At the PET-OMat-S (machine-learned potential) level, a neutral Se-on-Ta antisite in WTaSe4 (space group P-6m2) (24-atom cell, from the pure elements) (remark: doubtful: it includes the strain energy of another functional's geometry) shows an E_f of 3.9 eV. At the RPBE level, a neutral germanium monovacancy (V(Ge)) (site 5 of 5) in Ge5Si7 (space group #8) (Si-rich environment, 36 atoms per supercell) (remark: doubtful: it includes the strain energy of another functional's geometry) shows an E_f of 2.4 eV. At the DFT-PBE level, a neutral oxygen monovacancy (V(O)) in rutile GeO2 (Ge-rich environment, 24 atoms per supercell) (remark: doubtful: it includes the strain energy of another functional's geometry) shows an E_f of 2.0 eV. At the MACE-MPA-0 (machine-learned potential) level, a neutral arsenic monovacancy (V(As)) (site 1 of 2) in ordered InP0.5As0.5 (space group #160) (pure-element reservoirs, 32-atom supercell) shows an E_f of 1.8 eV. According to PET-MAD-S 1.6 (machine-learned potential), a neutral carbon monovacancy (V(C)) in Ti2HfCN2 (space group #164) (pure-element reservoirs, 24-atom supercell) has an E_f of 1.8 eV. According to RPBE, a neutral Pd vacancy in Pd (space group Fm-3m) (27-atom cell, from the pure elements) (remark: doubtful: it includes the strain energy of another functional's geometry) has an E_f of 0.9 eV. Experimentally, Pd (Fm-3m) has a vacancy formation energy of 1.85 eV (by positron annihilation). According to DFT-PBEsol, a neutral C vacancy (next to 6 Ta) in Ta2NbC3 (space group P-3m1) (24-atom cell, from the pure elements) has an E_f of 0.7 eV. At the SCAN level, a neutral zirconium monovacancy (V(Zr)) in Li2ZrTeO6 (space group #146) (pure-element reservoirs, 40-atom supercell) (remark: doubtful: it includes the strain energy of another functional's geometry) shows an E_f of 16.9 eV. According to revTPSS, a neutral O vacancy (next to 2 W) in WO3 (space group P4/nmm) (under -1% of biaxial strain in the (001) plane, 32-atom cell, O-rich) (remark: doubtful: it includes the strain energy of another functional's geometry) has an E_f of 3.7 eV. At the DFT-PBE level, a neutral Al-on-Ga antisite in GaAlO3 (space group R-3) (40-atom cell, from the pure elements) (remark: doubtful: it includes the strain energy of another functional's geometry) shows an E_f of -3.0 eV. At the PBEsol+D3(BJ) level, a neutral cadmium monovacancy (V(Cd)) (site 4 of 4) in MgCd4ZnSe6 (space group #8) (pure-element reservoirs, 36-atom supercell) (remark: doubtful: it includes the strain energy of another functional's geometry) shows an E_f of 3.5 eV. According to SCAN, neutral hydrogen in an interstitial position (H(i)) in ordered W0.5Mo0.5N (space group #194) (pure-element reservoirs, 32-atom supercell) (remark: doubtful: it includes the strain energy of another functional's geometry) has an E_f of 1.7 eV.